Calculations on Lu₄Sc₂IrO₁₂ (space group P1) with r²SCAN+D3(BJ) yield a largest spin moment on one atom of 1.363 μB and an energy of mixing from Sc6IrO12 and Lu6IrO12 in the R-3 structure of 5.175 meV/atom. Calculations on the (010) facet of double perovskite La₂ZnIrO₆ (film thickness 5.7 Å) with vdW-DF-C09 yield a largest spin moment on one atom of 0.532 μB. Calculations on MnC₄N₆ (space group P4₂/mnm) with mBEEF (remark: not the ground state) yield a largest spin moment on one atom of 4.565 μB. Experimentally, MnC4N6 (Pnnm) has an ordered moment of 4.61 μB (for Mn, neutron powder diffraction). With r²SCAN, we obtain for perovskite KNiF₃ a largest spin moment on one atom of 1.702 μB. When KNiF3 (Pm-3m) is measured, the ordered moment is 2.2 μB (cubic, for Ni, 4.2 K). Calculations on CsVMo₂O₈ (space group P3̄m1) with v2-sregTM yield a largest spin moment on one atom of 1.628 μB. Calculations on Ga2Al6B8CN15 (space group P1) with r²SCAN+D4 (remark: doubtful) yield a largest spin moment on one atom of 0.001 μB. With HSE06, we obtain for FrOsF₆ (space group R3̄) a largest spin moment on one atom of 1.742 μB. With HISS, we obtain for an isolated sheet of NiBi₂F₈ (space group C2/m) (2 monolayers) (remark: not the ground state) a largest spin moment on one atom of 1.816 μB. With PBEsol, we obtain for the (010) facet of Cs₄RhO₄ (space group C2/m) (film thickness 9.9 Å) a largest spin moment on one atom of 1.332 μB. Calculations on CrRuFeGe (space group R3m) with rVV10 yield a largest spin moment on one atom of 1.970 μB. Calculations on a neutral S vacancy defect (VS) in RbFeS₂O₈ (space group P3̄) (supercell size: 36 atoms) with PBEsol (remark: not the ground state) yield a largest spin moment on one atom of 3.910 μB. With HSE06, we obtain for the (001) surface of MnBiSe2Br (space group Pnma) (12.7 Å film) (remark: not the ground state) a largest spin moment on one atom of 4.627 μB. With HSE06, we obtain for the (001) facet of orthorhombic YFeO₃ (space group Pnma) (film thickness 7.7 Å) (remark: doubtful: the run may have ended in a false, metastable or unconverged electronic or spin state) a largest spin moment on one atom of 3.945 μB. Calculations on the (112̄0) facet of AuCrTe₂ (space group R3̄m) (film thickness 9.9 Å) with HSE12s yield a largest spin moment on one atom of 3.787 μB. Calculations on a neutral Ga vacancy (site 4 of 6) in Ga3NPAs (space group P3m1) (36-atom cell) with optPBE-vdW yield a largest spin moment on one atom of 0.541 μB. Calculations on FeVO₄ (space group I4̄m2) with EV93 yield a largest spin moment on one atom of 3.824 μB. As measured, FeVO4 (P-1) has an ordered moment of 4.51 μB (for Fe, the largest of three sites, along the ellipse's major axis, at 2 K, by neutron diffraction). Calculations on a film, in (001) orientation, of FeF₂ (film thickness ~10 Å) with PBEsol (remark: not the ground state) yield a largest spin moment on one atom of 3.526 μB. Calculations on the (101̄0) facet of FrMnBr₃ (space group P6₃/mmc) (film thickness 13.2 Å) with HSE12s (remark: not the ground state) yield a largest spin moment on one atom of 4.701 μB. With HSE06, we obtain for GdO₂ (space group C2/m) a largest spin moment on one atom of 6.926 μB. Calculations on Na₂MnTeO₆ (space group R3) with r²SCAN+rVV10 yield a largest spin moment on one atom of 2.632 μB. With rev-vdW-DF2, we obtain for MnC2N2S2 (space group P-1) a largest spin moment on one atom of 4.183 μB. Experimentally, MnC2N2S2 (C2/m) has an ordered moment of 4.02 μB (for Mn, at 1.5 K, by neutron diffraction, on a powder). With LAK, we obtain for a neutral Ge vacancy defect (VGe) in ZnGeN₂ (space group R3m) (supercell size: 28 atoms) a largest spin moment on one atom of 0.878 μB. With rVV10, we obtain for Au incorporated on the Mg sublattice (AuMg) in trirutile MgBi₂O₆ (on 1 of 4 sublattice sites) a largest spin moment on one atom of 0.397 μB. Calculations on the (100) facet of Cr₂MnZnF₈ (space group C2/m) (film thickness 3.4 Å) with HISS (remark: not the ground state) yield a largest spin moment on one atom of 4.380 μB. Calculations on K₂NiCl₄ (space group I4/mmm) with HSE06 yield a largest spin moment on one atom of 1.746 μB. With SCAN, we obtain for ordered Na₁.₅Li₀.₅MnBr₂Cl₂ (space group Pm) a largest spin moment on one atom of 4.537 μB. Calculations on the (112̄0) facet of SrRuNiO₆ (space group P312) (film thickness 5.0 Å) with LDA+SOC yield a largest spin moment on one atom of 1.810 μB and a largest orbital moment on one atom, in size of 0.098 μB. Calculations on the (11-20) surface of NaFeO6I (space group P312) (7.5 Å film) with HISS yield a largest spin moment on one atom of 4.217 μB. With SCAN0, we obtain for a neutral Mg-on-vanadium antisite defect (Mg(V)) in Mg₂VO₃ (space group C2/m) (supercell size: 48 atoms) a largest spin moment on one atom of 2.604 μB. Calculations on a sheet of VCdI4 (space group C2/m) (1 layer) with rVV10 yield a largest spin moment on one atom of 2.714 μB. With HSE06, we obtain for a neutral Cl vacancy defect (VCl) in Sb₃O₄Cl (space group P2/c) (supercell size: 32 atoms) (remark: doubtful: the result may have an error that comes from the set-up or the analysis) a largest spin moment on one atom of 0.051 μB. With PBEsol, we obtain for Sb incorporated on the Mo sublattice (SbMo) in Na₂CrMoO₄ (space group P2/m) (on 1 of 4 sublattice sites) (remark: doubtful) a largest spin moment on one atom of 2.550 μB.